Compound	Symmetry	System	Theory	Remark	Result	experimental value
2H-WSe₂	-	-	PET-OMat-S+D3(BJ) (machine-learned potential)	-	mean atomic volume 20 Å³/atom	volume = 20.26 Å³/atom (diffraction)
WTiO₄	P4̄m2	-	DFT (PBEsol)	-	magnetization M 0.1 Bohr magnetons per atom	-
PbB₂GeO₆	R3̄	(0001) plane strained biaxially by -1.5%	CHGNet 0.3.0 (machine-learned potential)	-	mean atomic volume 11 Å³/atom	-
GeInSbTe₄	-	two-dimensional crystal, at the lattice parameters of GeBiSbTe₄	DFT (PBE)	doubtful	electron affinity χ 5.1 eV	-
Mn	Im3̄m	-	DFT-LDA	-	density of states within about 0.2 eV of the Fermi energy 2.100 states/eV per atom; mean Fermi speed 3.215 10⁵ m/s	-
Cu₂NiAg	R3m	-	DFT (PBEsol)	-	D_calc 9.730 g/cc; average nearest-neighbour interatomic distance 2.513 angstrom; lattice parameter a 2.627 angstrom; mean Cu-site bond distance (CN = 12) 2.586 angstrom	-
PtNiTe2	R3m	-	PBE+D3(BJ)	-	E_f -0.2 eV per atom	-
TiSnS₂Se₂	-	two-dimensional crystal, at the lattice parameters of HfSnS₂Se₂	BLYP	-	density of states within about 0.2 eV of the Fermi energy 0.224 states/eV per atom	-
Ba2CuSe3	P-6	-	SevenNet-0 (machine-learned potential)	-	mean atomic volume 40 Å³/atom	-
NaLiS₂	P6₃/mmc	+1.6% axial strain along [11̄00] at fixed cross-section	DFT (PBEsol)	-	average nearest-neighbour interatomic distance 2.431 angstrom; shortest center-to-vertex distance in the Li coordination polyhedron 2.621 angstrom; longest Li bond length in the first coordination shell 2.648 angstrom	-
HfO2	P-3m1	-	HSE06@PBE	-	calculated bandgap energy 6.3 eV	HfO2 (phase not stated): band gap = 5.65 eV (300 K)
Ga5BP6	Cm	-	GFN1-xTB (tight binding)	-	K_0 77 GPa	-